orthorhombic Cr$_3$C [Pnma] was studied in DFT (LDA) (remark: doubtful: it includes the strain energy of another functional's geometry), where its formation energy from the elements equals -0.1 eV/atom. hexagonal molybdenum sulfide selenide (MoSeS) [P$\bar{6}$m2] (+1.5% (0001) biaxial strain) was studied in RPBE, where its computed E$_g$ (direct) equals 1.269 eV. Within DFT-PBEsol, monoclinic HfSn$_3$O$_8$ [C2/m] (+2.4% (001) biaxial strain) is found to have an electron effective mass m* of 0.26 m_0. CaMn2PAs [P3m1] was studied in DFT-PBEsol, where its density of states N(E) averaged over approximately E$_F$ ± 0.2 eV equals 0.566 states/eV per atom and its maximum atom-resolved spin moment equals 3.025 μB. monoclinic In$_3$Ga$_5$N$_8$ [Pm] (+1.5% (001) biaxial strain) was studied in DFT-r2SCAN, where its computed band gap E$_g$ equals 1.1 eV. trigonal Ge$_2$SbGaTe$_5$ [P3m1] was studied in DFT (LDA), where its density of states N(E) averaged over approximately E$_F$ ± 0.2 eV equals 0.291 states/eV per atom. Within r2SCAN+rVV10, orthorhombic Sn$_3$SiO$_8$ [Pmmm] is found to have an electron effective mass m* of 0.22 m_0. cubic NbNiSi [F$\bar{4}$3m] was studied in DFT-r2SCAN (remark: doubtful), where its density of states N(E) averaged over approximately E$_F$ ± 0.4 eV equals 0.817 states/eV per atom. Within DFT-HSE06, triclinic Sc$_2$InGaO$_6$ [P1] (ordering with P1 symmetry, 50% of pairs unlike) (remark: doubtful: the cells may differ in a second way, such as a distortion that only some of them made, so their differences needn't come from the stated change) is found to have a computed band gap E$_g$ of 4.2 eV. FeCoPd [Imm2] was studied in EAM (force field), where its lowest zone-center optical phonon frequency (negative if imaginary) equals 135.5 cm⁻¹. Within MACE-MPA-0+D3(BJ) (machine-learned potential), monoclinic Cu$_2$GaAlO$_4$ [C2/m] is found to have a mean atomic volume of 11 Å^3/atom. Ta$_3$AlC$_2$ MAX phase (+1.5% (10$\bar{1}$0) biaxial strain) was studied in DFT-PBEsol, where its density of states N(E) averaged over approximately E$_F$ ± 0.4 eV equals 0.203 states/eV per atom, its strain energy E$_s$ equals 8.790 meV atom⁻¹ and its avg. in-plane stress (+ = tension) equals 7.091 GPa. rhombohedral MgCdAlGa$_3$O$_8$ [R3m] was studied in HSE06@PBE, where its computed band gap E$_g$ equals 4.2 eV. Within HSE06@PBE, rhombohedral MgCdTe$_2$ [R3m] (-1% (0001) biaxial strain) is found to have a computed E$_g$ (direct) of 2.123 eV. Experiment gives unstrained AlSb (F-43m) a smallest direct gap of 2.3 eV (300 K). aluminum antimonide (AlSb) (cell parameters taken from GaSb) was studied in DFT-r2SCAN, where its computed E$_g$ (direct) equals 2.208 eV. Within DFT-r2SCAN, cubic ZrNb$_2$ [Fd$\bar{3}$m] (cell parameters taken from ZrV$_2$) is found to have a density of states N(E) averaged over approximately E$_F$ ± 0.2 eV of 1.294 states/eV per atom. Within DFT-PBE, hexagonal TiSiC$_2$ [P6$_3$mc] (at a pressure of 12 GPa) is found to have a mean atomic volume of 11 Å^3/atom. tetragonal Na$_2$Mn$_2$AsSb [P4mm] (-1.2% [110] uniaxial strain) was studied in DFT-PBEsol, where its ⟨ε$_⊥$⟩ equals 0.295 %. Within PET-OMAD-S (machine-learned potential), cubic BaPtP [P2$_1$3] (+3% [111] uniaxial strain) is found to have a strain energy E$_s$ of 5.847 meV atom⁻¹ and a uniaxial stress (tension positive) of 2.353 GPa. trigonal Ga$_2$NP [P3m1] was studied in WC, where its mean atomic volume equals 16 Å^3/atom. Within DFT-PBEsol, monoclinic Mg$_2$GeSiN$_4$ [P2$_1$] (+1% (010) biaxial strain, out-of-plane dimension fixed) is found to have a mean distance to the closest neighbouring atom of 1.864 angstrom, a shortest bond length from Si to its first coordination sphere of 1.754 angstrom and a distance from silicon to the furthest atom in its first coordination sphere of 1.778 angstrom. monoclinic ZrTi$_3$O$_8$ [Cm] (at a pressure of 10 GPa) was studied in DFT-PBE (remark: doubtful), where its hole effective mass (harmonic mean over directions) equals 3.326 m_0. Within HSE06@PBE, tetragonal CdPb$_2$ZnO$_4$ [P4mm] (at a pressure of 3 GPa) is found to have a computed band gap E$_g$ of 1.4 eV. Measurements on unstrained YBa2Cu3O7 (Pmmm) find a volume of 13.30 Å³/atom (diffraction). orthorhombic YBa$_2$Cu$_3$O$_7$ [Pmmm] (-1% [100] uniaxial strain) was studied in PET-MAD-S 1.6 (machine-learned potential), where its mean atomic volume equals 13 Å^3/atom. PbSi3C3Sn [P3m1] (-1.5% uniaxial strain along [11-20]) was studied in rev-vdW-DF2 (remark: doubtful: the cells may differ in a second way, such as a distortion that only some of them made, so their differences needn't come from the stated change), where its mean atomic volume equals 15 Å^3/atom. tetragonal Hf$_2$GeSiO$_8$ [I$\bar{4}$] was studied in DFT-r2SCAN, where its crystal density equals 8.147 g/cm^3, its mean distance to the closest neighbouring atom equals 1.781 angstrom, its lattice constant a equals 4.780 angstrom and its length of lattice vector c equals 10.45 angstrom. trigonal SnHfS$_2$Se$_2$ [P$\bar{3}$m1] was studied in MACE-MPA-0 (machine-learned potential) (remark: doubtful: it includes the strain energy of another functional's geometry), where its formation energy from the elements equals -0.8 eV/atom. Within DFT-r2SCAN, monoclinic Na$_6$SiWO$_8$ [P2] (+0.5% (100) biaxial strain) (remark: doubtful) is found to have a hole effective mass (harmonic mean over directions) of 3.207 m_0. Within DFT-PBEsol, rhombohedral Ti$_2$CSi [R$\bar{3}$m] is found to have a lattice constant a of 3.026 angstrom, a length of lattice vector c of 19.32 angstrom, a crystal density of 4.417 g/cm^3, a mean distance to the closest neighbouring atom of 2.250 angstrom, a shortest bond length from Si to its first coordination sphere of 2.696 angstrom and a distance from silicon to the furthest atom in its first coordination sphere of 3.026 angstrom. WMoTe4 [P-6m2] was studied in r2SCAN+D3(BJ)-ATM (remark: doubtful), where its electron effective mass m* equals 0.49 m_0. As measured, unstrained SrTiO3 (cubic perovskite, Pm-3m) has a highest zone-centre phonon of 546 cm⁻¹ (earlier experimental reports). antiferrodistortive strontium titanate (-1% [001] uniaxial strain) was studied in DFT-PBEsol (remark: without LO-TO splitting), where its highest phonon wavenumber at q = 0 (without LO–TO splitting) equals 831 cm⁻¹. monoclinic Cd$_2$Sn$_2$S$_3$Se [Cm] (at a pressure of 2 GPa) was studied in DFT-PBEsol, where its distance from cadmium to the furthest atom in its first coordination sphere equals 2.778 angstrom and its volume change equals -2.890 %.